DFT results

ordered W0.5Mo0.5O3 [R3m] | GGA-PBEsol | mean atomic volume: 14.0 A^3/atom
CuInSe2 [R-3m], +1.5% biaxial strain in the (0001) plane | GGA-PBEsol | mean atomic volume: 19.9 A^3/atom [measured: unstrained CuInSe2 (I-42d): volume 24.26 Å³/atom (diffraction)]